First-principles data

Ta3Mn4Al intermetallic (P4/mmm, No. 123) / r²SCAN / volume: 14.6 Å³ per atom
calcium niobium oxide CaNbO3 (P-1, No. 2) / r²SCAN / volume: 13.0 Å³ per atom
Ba3Pd3Pt intermetallic (C2/m, No. 12) / r²SCAN / volume: 28.3 Å³ per atom
rubidium mercury telluride Rb2HgTe2 (Ibam, No. 72) / r2SCAN+rVV10 / volume: 40.9 Å³ per atom
cobalt iron protactinium oxide Co2FePaO6 (R3, No. 146) / r2SCAN+U / volume: 11.7 Å³ per atom
BaVOF4 (Pca21) / r2SCAN+U / volume: 13.8 Å³ per atom [lab value: BaVOF4 (Fdd2): volume 14.40 Å³/atom (diffraction)]
Be2LiPH2 (P21/m, No. 11) / r²SCAN / volume: 11.8 Å³ per atom
Pd12Cu6Bi (R-3) / r²SCAN / volume: 14.4 Å³ per atom
BiY6Sb2As3 (C2/m, No. 12) / r2SCAN+rVV10 / volume: 27.1 Å³ per atom
C19H16BrOP (P21, No. 4) / r2SCAN+rVV10 / volume: 10.7 Å³ per atom
hafnium silicide Hf5Si4 (P41212, No. 92) / r²SCAN / volume: 17.7 Å³ per atom
rubidium samarium oxide Rb5SmO4 (Pmmn, No. 59) / r2SCAN+rVV10 / volume: 25.1 Å³ per atom
Ti5ZnGa3 intermetallic (P63/mcm, No. 193) / r²SCAN / volume: 15.8 Å³ per atom
Ba3Ag4Au4 intermetallic (Immm, No. 71) / r²SCAN / volume: 26.9 Å³ per atom
La2NiBi intermetallic (Pnma, No. 62) / r2SCAN+rVV10 / volume: 28.7 Å³ per atom
LuAuSi (P-6m2) / r²SCAN / volume: 19.0 Å³ per atom [lab value: volume 18.79 Å³/atom (diffraction)]